Simulation summary

compound  symmetry  case  theory  remark  result  experiment
RbAuC2  P4/mmm, #123  Sr-for-Rb substitution, 1 in 8  HSE06  -  calculated largest spacing between adjacent energy levels near the Fermi level 2.772 eV; calculated HOMO-LUMO gap 0.000 eV  -
Pb3CdSnTe5  Cm  -  LDA  -  calculated largest spacing between adjacent energy levels near the Fermi level 0.228 eV; calculated HOMO-LUMO gap 0.228 eV  -
AgCu2PS4  Pmn2_1, #31  Li-for-P substitution, 1 in 4  PBEsol  -  calculated largest spacing between adjacent energy levels near the Fermi level 0.973 eV; calculated HOMO-LUMO gap 0.000 eV  -
Na2CoSnO4  P2/m  Cl substituting for O (3-fold site), 1 in 16  SCAN+rVV10  -  calculated largest spacing between adjacent energy levels near the Fermi level 0.566 eV; calculated HOMO-LUMO gap 0.000 eV  -
CuPbAsS3  Pmn21  P substituting for S (site 3 of 4), 1 in 12  MS0  -  calculated largest spacing between adjacent energy levels near the Fermi level 1.132 eV; calculated HOMO-LUMO gap 0.000 eV  undoped CuPbAsS3 (orthorhombic, Pmn21): band gap = 1.31 eV
Sr3Lu4O9  R3, #146  Er-for-Lu substitution (site 1 of 4), 1 in 8  PBEsol  -  calculated largest spacing between adjacent energy levels near the Fermi level 1.712 eV; calculated HOMO-LUMO gap 0.688 eV  -
MgAl2O4  Cmcm  Ir substituting for Al, 1 in 12  DD-r2SCANH  -  calculated largest spacing between adjacent energy levels near the Fermi level 6.828 eV; calculated HOMO-LUMO gap 6.828 eV  -
Ruddlesden-Popper Ba2SnO4  I4/mmm, #139  As-for-O substitution (next to 1 Sn), 1 in 20  r²SCAN  -  calculated largest spacing between adjacent energy levels near the Fermi level 1.820 eV; calculated HOMO-LUMO gap 0.000 eV  -
double perovskite MgLa2GeO6  -  Sn-for-Mg substitution, 1 in 4  HSE06  -  calculated largest spacing between adjacent energy levels near the Fermi level 2.986 eV; calculated HOMO-LUMO gap 2.635 eV  -
Al2O3  Pbcn  V substituting for Al, 12.5% V  SCAN  doubtful  calculated largest spacing between adjacent energy levels near the Fermi level 1.999 eV  undoped Al2O3 (R-3c): band gap = 8.8 eV
In5AlAs6  Pm, #6  Si-for-In substitution (site 5 of 5), 1 in 10  r²SCAN  -  calculated largest spacing between adjacent energy levels near the Fermi level 0.216 eV; calculated HOMO-LUMO gap 0.000 eV  -
spinel Mg2GeO4  -  Au-for-Ge substitution, 1 in 8  HSE06  -  calculated largest spacing between adjacent energy levels near the Fermi level 2.432 eV; calculated HOMO-LUMO gap 2.285 eV; cell spin magnetic moment 3 μB; maximum atom-resolved spin moment 1.010 μB  Mg2GeO4 (spinel, Fd-3m): optical gap = 5.1 eV (film, spectroscopic ellipsometry)